DFT results

AlIn<sub>2</sub>Se<sub>3</sub> (P1), [010] axis strained uniaxially by +2.4% by HSE06+D3 => lattice constant a 6.806 Å, lattice constant b 6.957 Å, lattice constant c 8.781 Å, density 4.752 g/cm³, mean distance to the nearest neighbour 2.497 Å, shortest distance from Al to its first shell of neighbours 2.414 Å
wurtzite MnTe (P63mc) by GGA-PBEsol (remark: not the ground state) => lattice constant a 4.426 Å, lattice constant c 7.218 Å, density 4.950 g/cm³, mean distance to the nearest neighbour 2.708 Å, shortest distance from Te to its first shell of neighbours 2.708 Å, longest distance from Te to its first shell of neighbours 2.713 Å; vs lab value: a = 4.48, c = 7.32 Å (wurtzite, 298 K); MnTe (hexagonal, P63/mmc): density 6 g/cm³ (298 K)
Ni8In (I4/mmm), no spin by r²SCAN => lattice constant a 7.582 Å, lattice constant c 3.565 Å, density 9.470 g/cm³, mean distance to the nearest neighbour 2.421 Å
Lu<sub>6</sub>O<sub>3</sub>N<sub>2</sub> (C2/m), -0.75% (100) biaxial strain by r²SCAN => lattice constant a 5.794 Å, lattice constant b 9.907 Å, lattice constant c 5.723 Å, density 12.05 g/cm³, mean distance to the nearest neighbour 2.300 Å, shortest distance from Lu to its first shell of neighbours 2.282 Å
IrNi7 (Fm-3m) by GGA-PBEsol => lattice constant a 7.053 Å, density 11.42 g/cm³, mean distance to the nearest neighbour 2.494 Å
Hf2TiPd4P4 (Pm), -0.75% uniaxial strain along [001] by r²SCAN => lattice constant a 6.382 Å, lattice constant b 3.753 Å, lattice constant c 7.368 Å, density 8.981 g/cm³, mean distance to the nearest neighbour 2.441 Å, shortest distance from Ti to its first shell of neighbours 2.447 Å
TiSe<sub>3</sub> (Cmcm), -1.2% (010) biaxial strain by r²SCAN+D3(BJ) => lattice constant a 5.245 Å, lattice constant b 18.63 Å, lattice constant c 3.506 Å, density 5.520 g/cm³, mean distance to the nearest neighbour 2.452 Å, shortest distance from Se to its first shell of neighbours 2.320 Å
Hf<sub>9</sub>Ta<sub>2</sub>NbO<sub>3</sub> (P-3m1), [0001] axis strained uniaxially by -1.5% by r²SCAN => lattice constant a 6.280 Å, lattice constant c 7.557 Å, density 13.57 g/cm³, mean distance to the nearest neighbour 2.386 Å, shortest distance from O to its first shell of neighbours 2.206 Å, longest distance from O to its first shell of neighbours 2.209 Å
BaTi2AlO6 (Cm), +1% uniaxial strain along [001] by r²SCAN => lattice constant a 9.165 Å, lattice constant b 5.600 Å, lattice constant c 5.364 Å, density 5.277 g/cm³, mean distance to the nearest neighbour 1.983 Å, shortest distance from Ba to its first shell of neighbours 2.449 Å
HgZnTe2 (P63mc) by GGA-PBEsol => lattice constant a 4.444 Å, lattice constant c 14.59 Å, density 6.936 g/cm³, mean distance to the nearest neighbour 2.680 Å
Fe<sub>2</sub>TeS<sub>6</sub> (P4<sub>2</sub>/mnm), under 5 GPa by r²SCAN => lattice constant a 5.397 Å, lattice constant c 10.90 Å, density 4.516 g/cm³, mean distance to the nearest neighbour 2.268 Å, shortest distance from S to its first shell of neighbours 2.232 Å, longest distance from S to its first shell of neighbours 2.563 Å
Pt3Ni4Ge4 (P3m1) by r²SCAN => lattice constant a 3.956 Å, lattice constant c 11.50 Å, density 11.83 g/cm³, mean distance to the nearest neighbour 2.405 Å, shortest distance from Pt to its first shell of neighbours 2.419 Å, longest distance from Pt to its first shell of neighbours 2.907 Å
CuGe2As3 (Cc) by r²SCAN => lattice constant a 6.845 Å, lattice constant b 11.89 Å, lattice constant c 6.864 Å, density 5.460 g/cm³, mean distance to the nearest neighbour 2.372 Å, β of the conventional cell 109.2 °
Sn2Sb2Te5 (P-3m1) by r²SCAN+rVV10 => lattice constant a 4.370 Å, lattice constant c 17.68 Å, density 6.354 g/cm³, mean distance to the nearest neighbour 3.081 Å
Pt3Si (C2/m), +1.5% biaxial strain in the (001) plane by r²SCAN => lattice constant a 7.794 Å, lattice constant b 7.978 Å, lattice constant c 5.378 Å, density 16.92 g/cm³, mean distance to the nearest neighbour 2.386 Å, shortest distance from Pt to its first shell of neighbours 2.343 Å; vs lab value: Pt3Si (C2/m): a = 7.724, b = 7.767, c = 5.39 Å (on the paper's own axes); unstrained Pt3Si (α, low-temperature, GePt3 type, C2/m): density 17.56 g/cm³
CuO (Cmce) by r²SCAN => lattice constant a 3.892 Å, lattice constant c 7.819 Å, density 6.422 g/cm³, mean distance to the nearest neighbour 1.957 Å; vs lab value: CuO (tenorite, C2/c): density 6.4 g/cm³